Calculations on Sb substituting for S (site 1 of 4) in WMo3S8 in Pmm2 (1 in 16) with r²SCAN+D3(BJ) (remark: doubtful: the moment doesn't fit the electron count, so bands are partly filled on this k-mesh) yield a net spin moment of the cell of 0.875 μB and a largest spin moment on one atom of 0.159 μB.
Calculations on the neutral point defect V_{Al} in ZrTaAlC in #164 (32-atom host supercell) with GGA-PBE yield a mean outward shift of the defect site's first shell of neighbours of -0.013 Å and a largest shift of a host atom of 0.089 Å.
Calculations on a nanosheet of α-SnO in #129 (4 layers thick) with PBE+D3 yield a calculated smallest direct gap of 1.829 eV. As measured, bulk SnO (P4/nmm) has a smallest direct gap of 2.5 eV.
Calculations on a (001)-oriented TiO2 surface in #62 (13.6-Å-thick slab) with r²SCAN yield an ionization energy of 6.91 eV. In experiments on TiO2 (P42/mnm), the ionisation energy is 7.36 eV (single crystal, (001) face, photoelectron spectroscopy).
Calculations on the neutral point defect V_{O} (site 1 of 3) in Hf3SnO8 in #71 (24-atom host supercell) with PBE0@PBE yield a calculated widest gap near the Fermi level of 3.908 eV and a calculated gap between filled and empty levels of 3.908 eV.
Calculations on SnGe2N4 in #11 with MACE-MPA-0+D3(BJ) (machine-learned potential) yield a bulk modulus of 170 GPa.
Calculations on the point defect Cd_{Pd} (11-fold site) in Pt3Pd3GeSi2 in #38 (x_Cd = 16.7%) with GGA-PBE yield a density of states within about 0.4 eV of the Fermi level of 0.188 states/eV per atom.
With GGA-PBEsol, we obtain for GaAlB2N4 in #8 a hole mass (harmonic mean over directions) of 0.689 m_e, a shear modulus (Hill average) of 164.5 GPa and a Young's modulus (Hill average) of 407.5 GPa.
Calculations on a (110) film of VCoSi (about 12 Å thick (on the ordered crystal's own axes), with Ti for the outermost Si) with GGA-PBE yield a mean distance to the nearest neighbour of 2.317 Å, a height between the outermost atoms of 10.32 Å and a distance from a replaced site to the nearest atom of the rest of the film of 2.388 Å.
With PBE+D3(BJ), we obtain for a (10-10)-oriented Al2GaB3N3P3 surface in #157 (4.8-Å-thick slab) a surface energy of 1.78 J/m².
Calculations on a (110)-oriented α-WB surface in #141 (6.6-Å-thick slab) with GGA-PBE yield a density of states within about 0.4 eV of the Fermi level of 0.413 states/eV per atom.
Calculations on the neutral point defect Zr_{Pb} in Pb2ZrTiO6 in #25 (pure-element reservoirs, 30-atom supercell) with GGA-PBE yield a formation energy of -2.01 eV.
Calculations on Cs4CdPb3Br12 in #229 with r²SCAN yield a formation energy of -1.59 eV per atom.
Calculations on the neutral point defect V_{Se} (site 2 of 3) in a sheet of Bi2Sb2Se3Te3 (20-atom host supercell) with DFT-LDA (remark: doubtful) yield an electron affinity of 4.60 eV.
Calculations on CrFe2 in #164 with r²SCAN (remark: doubtful) yield a density of states within about 0.2 eV of the Fermi level of 0.754 states/eV per atom, a mean Fermi velocity of 3.724 10⁵ m/s, a spin polarisation near the Fermi level of 34.95 % and a largest spin moment on one atom of 2.419 μB.
Calculations on Ca2AsP5 in #8 with GGA-PBEsol yield a formation energy of -0.64 eV per atom.
With GGA-PBEsol, we obtain for Sc4AlGa3O12 in #146 (remark: doubtful) a hole mass (harmonic mean over directions) of 2.422 m_e.
With GGA-PBEsol, we obtain for Ag in Fm-3m a density of states within about 0.4 eV of the Fermi level of 0.292 states/eV per atom, a Drude plasma energy (mean over directions) of 9.204 eV and a resistivity times mean free path, ρλ (mean over directions) of 8.369 10⁻¹⁶ Ω m². In the lab, it shows a plasma energy of 8.88 eV (Drude fit to reflectance).
Calculations on ScInO3 in #155 with MS2 (remark: doubtful: it includes the strain energy of another functional's geometry) yield a formation energy of -2.71 eV per atom.
With MACE-MPA-0 (machine-learned potential), we obtain for a (010)-oriented NiSi surface in #59 (16.4-Å-thick slab) (remark: doubtful) a surface energy of 1.66 J/m².
Calculations on the neutral point defect V_{W} (next to 2 Se and 4 Te) in WSeTe in #8 (24-atom host supercell) with rVV10 yield a mean outward shift of the defect site's first shell of neighbours of 0.025 Å and a largest shift of a host atom of 0.392 Å.
Calculations on a (010)-oriented TiWAl4 surface in #38 (9.6-Å-thick slab) with r²SCAN+SOC (remark: doubtful: it includes the strain energy of another functional's geometry) yield a surface energy of 1.88 J/m².
With GGA-PBE, we obtain for Sn3SiC4 in #215 an electron effective mass of 2.27 electron masses.
Calculations on InGa2As2Bi in #156 with GGA-PBE (remark: doubtful) yield a density of states within about 0.4 eV of the Fermi level of 0.177 states/eV per atom.